r2SCAN+U and PBEsol+U predicts that MnSnO4 (Cmmm, no. 65) has a high-frequency dielectric constant of 7.32, an ε_0 − ε_∞ of 9.81, a RI of 2.71, a birefringence of 0.456, a normal-incidence reflectance below the band gap of 0.212 and an α_el of 10.4 Å³ per formula unit.
hybrid DFT (HSE06) predicts that HfV3O9 (Cc) has a high-frequency dielectric constant of 3.86, a RI of 1.97, a birefringence of 0.059, a normal-incidence reflectance below the band gap of 0.106 and an α_el of 25.5 Å³ per formula unit.
hybrid DFT (HSE06) predicts that RbZr2(AsO4)3 (R-3c, no. 167) has a high-frequency dielectric constant of 2.88, a RI of 1.70, a birefringence of 0.026, a normal-incidence reflectance below the band gap of 0.067 and an α_el of 27.3 Å³ per formula unit.
hybrid DFT (HSE06) gives rhombohedral perovskite LaGaO3 a high-frequency dielectric constant of 4.34, a RI of 2.08, a birefringence of 0.045, a normal-incidence reflectance below the band gap of 0.124 and an α_el of 7.42 Å³ per formula unit.
DFT (r2SCAN) gives inverse spinel Zn2SnO4 (Imma, no. 74) a high-frequency dielectric constant of 4.08, an ε_0 − ε_∞ of 6.80, a RI of 2.02, a birefringence of 0.068, a normal-incidence reflectance below the band gap of 0.114 and an α_el of 9.80 Å³ per formula unit. When Zn2SnO4 (Fd-3m) is measured, the electronic permittivity is 4.06 (film, optical reflectance) and the refractive index is 2.
r2SCAN and r2SCAN+rVV10 gives antifluorite K2Te a high-frequency dielectric constant of 3.24, an ε_0 − ε_∞ of 2.17, a RI of 1.80, a birefringence of 0.000, a normal-incidence reflectance below the band gap of 0.082 and an α_el of 13.7 Å³ per formula unit.
hybrid DFT (HSE06) gives BaBi2Mo4O16 (C2/c) a high-frequency dielectric constant of 4.26, a RI of 2.06, a birefringence of 0.126, a normal-incidence reflectance below the band gap of 0.120 and an α_el of 41.6 Å³ per formula unit.
hybrid DFT (HSE06) gives SiO2 (C2/m, no. 12) a high-frequency dielectric constant of 1.85, a RI of 1.36, a birefringence of 0.018, a normal-incidence reflectance below the band gap of 0.023 and an α_el of 2.98 Å³ per formula unit. When SiO2 (phase not stated) is measured, the electronic permittivity is 2.3 (from n squared). When SiO2 (quartz, P3121) is measured, the refractive index is 1.553 (at 589.3 nm, 293 K) and the size of the birefringence is 0.00911 (single crystal, at 589 nm).